Computed values

At the DFT-PBE level, GaAuTe2 (space group P4/nmm) ((001) plane strained biaxially by -1.5%) shows an electronic density of states near the Fermi level (within about 0.2 eV) of 0.391 states/eV per atom and a mean in-plane stress (negative in compression) of -2.257 GPa.
According to DFT-PBEsol, NiTa2O6 (space group P-1) (-1% biaxial strain in the (001) plane) has a maximum spin magnetic moment on a single atom of 1.508 Bohr magnetons, a strain energy per atom of 1.340 meV per atom and a mean in-plane stress (negative in compression) of -1.806 GPa. Experimentally, NiTa2O6 (P42/mnm) has an ordered moment of 1.93 μB (for Ni, at 2 K, by neutron diffraction, on a powder).
According to DFT-PBE, In2Te3 (space group Imm2) has a longest center-to-vertex distance in the Te coordination polyhedron of 2.895 Å.
According to DFT-PBEsol, SnRuBa2O6 (space group P4/mmm) has a V/N of 13 Å³ per atom.
At the PBE0 level, InN shows a computed band-gap energy of 1.5 eV. Experimentally, InN (P63mc) has a band gap of 0.7 eV (wurtzite, 298 K, approximate).
At the r²SCAN+D4 level, ZnMg2O3 (space group P-3m1) ((0001) plane strained biaxially by -2.4%) shows a computed E_g (direct) of 4.011 eV.
According to PET-OMAD-S (machine-learned potential), PdK2Cl4 (space group P4/mmm) has a V/N of 29 Å³ per atom. Experiment gives it a volume of 28.77 Å³/atom (diffraction).
According to PBE+D3(BJ), Bi3InTe3 (space group R3m) ((0001) plane strained biaxially by +3%) has a lattice strain Δd/d_0 of the (0001) planes of -3.915 %.